Computed values

| Compound | Space group | Case | Theory | Remark | Result | lab value |
|---|---|---|---|---|---|---|
| Pd-Hg compound PdHg | P2_13 | - | HSE12 | - | density of states within about 0.2 eV of the Fermi level 0.309 states/eV per atom | - |
| Cd2KCsSbAs | P1 | - | MACE-MPA-0 (machine-learned potential) | - | volume 34 Å³/atom | - |
| Ta2Se (tantalum selenide) | P4/nmm | platinum substitutional on tantalum (PtTa) (13-fold site), sublattice concentration 1/16 | r²SCAN+D3(BJ) | - | substitution energy 0.0 eV | - |
| InCdSbS(11-20) | R3m | 6.6 Å thick | GGA-PBEsol | - | electron affinity 4.0 eV | - |
| BaMg2Ge2 (barium magnesium germanide) | - | film, in (100) orientation,, approximately 9 Å thick, with Cd on the outermost Mg sites | HSE12 | - | calculated band gap 0.0 eV | - |
| rock-salt lutetium monoselenide | Fm-3m | - | PET-MAD-S 1.6 (machine-learned potential) | - | shear modulus (Hill average) 33.00 GPa; Young's modulus (Hill average) 87.82 GPa; elastic constant C11 213.2 GPa; elastic constant C12 23.12 GPa; elastic constant C44 13.16 GPa; Poisson's ratio (Hill average) 0.331 | - |
| Sb2SeTe2 | Pnma | neutral interstitial selenium (Se(i)), 40-atom simulation cell | LDA | - | calculated widest gap near the Fermi level 0.226 eV; calculated gap between filled and empty levels 0.226 eV | undoped Sb2SeTe2 (alloy, R-3m): band gap 0.24 eV (300 K, infrared transmission) |
| NiV2Se6 (nickel vanadium selenide) | C2/m | - | r²SCAN+D3(BJ) | - | volume 20 Å³/atom | - |
| Cu-Al compound Cu2Al | - | film, in (001) orientation,, ~8 Å thick ({0001} of the parent hexagonal lattice), outermost Al replaced by In | GGA-PBEsol | - | work function 4.4 eV | - |
| Pt-Ni-Cu compound PtNi2Cu5 | I4/mmm | (100) surface, 9.0 Å thick | r²SCAN | doubtful | density of states within about 0.2 eV of the Fermi level 0.946 states/eV per atom | - |
| Te2SeO7 | Pmn21 | sheet, 1 layer | r²SCAN+D3(BJ) | - | hole mass (harmonic mean over directions) 1.695 m_e | - |
| Y-Sc-In-Al compound YScInAl | P4mm | gallium substitutional on indium (GaIn), sublattice concentration 1/8 | GGA-PBEsol | - | density of states within about 0.4 eV of the Fermi level 0.595 states/eV per atom | - |
| Pt-Ag compound Pt7Ag5 | P2/m | palladium substitutional on silver (PdAg) (next to 5 Ag and 7 Pt), sublattice concentration 1/10 | MACE-MPA-0 (machine-learned potential) | - | substitution energy -0.1 eV | - |
| KH2N | P2_12_12 | neutral missing hydrogen atom (VH), 32-atom simulation cell | GGA-PBEsol | doubtful | calculated widest gap near the Fermi level 1.606 eV | - |
| Zr3Ti2NbN6 (zirconium titanium niobium nitride) | P3m1 | carbon substitutional on nitrogen (CN) (site 3 of 6), doped with 4.17% carbon | PBEsol+DMFT | - | largest lasting moment of a d shell in the paramagnet 0.121 μB; largest instantaneous moment of a d shell 1.611 μB | - |
| TaSnSe4 | C2/m | sheet, 1 layer | r²SCAN | doubtful: it includes the strain energy of another functional's geometry | energy of formation -0.6 eV/atom | - |